We ran CHGNet 0.3.0 (machine-learned potential) on NiCo₃Si₈ [Cmmm, #65] (ε_biax = +1.6% in the (010) plane) and found that its energy relative to the unstrained cell is 1.527 meV/atom and its mean in-plane stress, positive in tension is 1.394 GPa.

We ran LDA on Ga₄PAs₃ [Amm2, #38] (ε_biax = -1.5% in the (001) plane) and found that its calculated band gap is 0.6 eV. In experiments on Ga4PAs3 (alloy, F-43m), the band gap is 1.72 eV (film, photoluminescence).

When SrAl₂ZrO₆ [P4/mmm, #123] is calculated with AM05, the volume is 10 Å³ per atom.

When tetragonal perovskite PbVO₃ (ε_biax = +0.75% in the (001) plane) is calculated with r²SCAN, the volume is 14 Å³ per atom. Experiment gives unstrained PbVO3 (P4mm) a volume of 13.45 Å³/atom (90 K, diffraction).

When Li₇VSn [Cmmm, #65] is calculated with PBE, the volume is 18 Å³ per atom.

We ran HSE06@PBE on Ga₂AlAs₃ [I-4m2, #119] (under uniaxial strain of +3% in the [110] direction, other dimensions fixed) and found that its calculated smallest direct gap is 1.015 eV.

We ran r²SCAN on Sb₄Si₃O₁₂ [I-43d, #220] (remark: doubtful: it includes the strain energy of another functional's geometry) and found that its energy of formation is -2.2 eV per atom.

We ran CHGNet 0.3.0 (machine-learned potential) on a sheet of GeS (-0.5% biaxial strain in its plane) (remark: without LO-TO splitting) and found that its top optical phonon is 224 cm⁻¹.